Task: estimate the DFT-PBEsol result for ordered AlP0.5As0.5 (P-4m2, #115) (+4.5% equibiaxial strain in (001), other strain components zero).
Answer: strain energy 44.21 meV atom⁻¹ and average of the two in-plane principal stresses (tension taken as positive) 6.658 GPa

In experiments on unstrained BaS (NaCl type, Fm-3m), the smallest direct gap is 3.94 eV (single crystal, 2 K, direct gap at X point).
Q: What does hybrid DFT (HSE06) give for rock-salt BaS (Fm-3m) (+0.5% biaxial strain in the (001) plane)?
A: The computed minimum direct band gap is 3.235 eV.

Measurements on unstrained BN (zinc blende, F-43m) find a band gap of 6.2 eV (soft x-ray emission spectroscopy).
Task: estimate the DFT (LDA) result for BN (F-43m, #216) (+0.5% (001) biaxial strain).
Answer: computed energy band gap 4.21 eV

Measurements on Li3Au (Fm-3m) find a = 6.302 Å (diffraction).
Task: estimate the DFT (r2SCAN) result for Li3Au (Fm-3m).
Answer: unit-cell parameter a 6.256 Å, ρ 5.907 g/cm^3, mean distance to the closest neighbouring atom 2.709 Å, minimum distance from Li to its nearest neighbors 2.709 Å and distance from Li to its farthest first-shell neighbor 2.709 Å

In the lab, Mg0.5Zn0.5O (alloy, P63mc) shows a band gap of 4.5 eV (film).
Task: estimate the DFT (r2SCAN) result for ordered Mg0.5Zn0.5O (P3m1, #156).
Answer: computed energy band gap 2.30 eV

Q: What does DFT-PBEsol give for ordered Sc0.5Al0.5N (P4/mmm, #123) (uniaxial strain ε = -1% along [110])?
A: The computed minimum direct band gap is 0.562 eV.

Task: estimate the DFT-PBEsol result for TiTaB2 (P4/mmm, #123).
Answer: incompressibility 227 GPa

Q: What does DFT (r2SCAN) give for TiTaMoAl (P4mm)?
A: The min. optical phonon freq. at Γ (imag. as negative) is 136.6 1/cm, the phonon-limited in-plane resistivity ρ_ab at 300 K is 35.61 micro-ohm cm, the c-axis electron-phonon resistivity at 300 K is 36.30 micro-ohm cm, the electron-phonon coupling constant λ is 0.306 and the electronic MFP λ_e (T = 300 K) is 6.985 nm.

As measured, SrCl2 (Fm-3m) at ambient pressure has a volume of 28.30 Å³/atom (diffraction).
Q: What does PET-OMat-S (machine-learned potential) give for cubic SrCl2 (external pressure of 4.5 GPa)?
A: The atomic volume is 26.2 Å³/atom.

Task: estimate the DFT (LDA) result for TaW2 (I4/mmm).
Answer: elastic-constant Debye temperature T_D 351.1 K

Q: What does HSE06@PBE give for LiNbO2 (P6_3/mmc, #194) (-1.5% (0001) biaxial strain)?
A: The computed energy band gap is 2.54 eV.

Task: estimate the DFT-PBE result for V3N (P6_322, #182).
Answer: electronic density of states near the Fermi level (within about 0.2 eV) 1.120 states/eV per atom

Task: estimate the PET-OMAD-S (machine-learned potential) result for NaCl-type HfC (uniaxial strain ε = +3% along [001]).
Answer: atomic volume 12.5 Å³/atom

Task: estimate the DFT-PBE result for beta-NiGa.
Answer: electronic density of states near the Fermi level (within about 0.2 eV) 0.428 states/eV per atom and average band velocity magnitude at E_F 6.971 10⁵ m/s

Q: What does HSE06@PBE give for OsAl2 (I4/mmm) (-1% biaxial strain in the (110) plane)?
A: The computed energy band gap is 0.89 eV.

Q: What does DFT-PBEsol give for InB2N2P (I-4m2, #119) (remark: without LO-TO splitting)?
A: The highest optical phonon frequency at Γ is 864 1/cm.

Q: What does DFT (r2SCAN) give for Zr2HfC (P63/mmc)?
A: The min. optical phonon freq. at Γ (imag. as negative) is 47.35 1/cm.

Q: What does DFT-PBEsol give for Lu (P63/mmc) (+2% uniaxial strain along [0001])?
A: The ρλ figure of merit for basal-plane transport is 13.35 10⁻¹⁶ Ω m², the c-axis resistivity–mean free path product is 5.934 10⁻¹⁶ Ω m², the strain energy is 3.475 meV atom⁻¹ and the uniaxial stress (tension positive) is 1.795 GPa.

Q: What does EAM (force field) give for TaMo (Cmmm)?
A: The atomic volume is 16.6 Å³/atom.

Q: What does PBEsol on HSE06 bands + SOC give for AlBN2 (P-4m2, #115) (-1% (110) biaxial strain)?
A: The 300 K electron mobility averaged over x, y and z is 668.9 cm²/Vs, the electron mobility (strain-plane average, 300 K) is 605.4 cm²/Vs, the mobility of electrons along the normal to the strained plane at T = 300 K is 795.9 cm²/Vs, the Tr(μ_h)/3 at T = 300 K is 114.5 cm²/Vs, the mean mobility of holes parallel to the strained plane at 300 K is 114.6 cm²/Vs and the mobility of holes along the normal to the strained plane at T = 300 K is 114.3 cm²/Vs.

Q: What does DFT-PBE give for B4AsN3 (P-43m, #215)?
A: The atomic volume is 7.8 Å³/atom.

Experiment gives unstrained Li (Im-3m) a volume of 21.61 Å³/atom (293 K, diffraction).
Task: estimate the DFT (LDA) result for bcc Li (-2.25% (111) biaxial strain).
Answer: atomic volume 17.9 Å³/atom

Q: What does DFT-PBEsol give for CdI2-type PdTe2?
A: The ρλ figure of merit for basal-plane transport is 11.89 10⁻¹⁶ Ω m² and the c-axis resistivity–mean free path product is 13.42 10⁻¹⁶ Ω m².

Task: estimate the DFT-PBEsol result for B2 CuY.
Answer: atomic volume 20.1 Å³/atom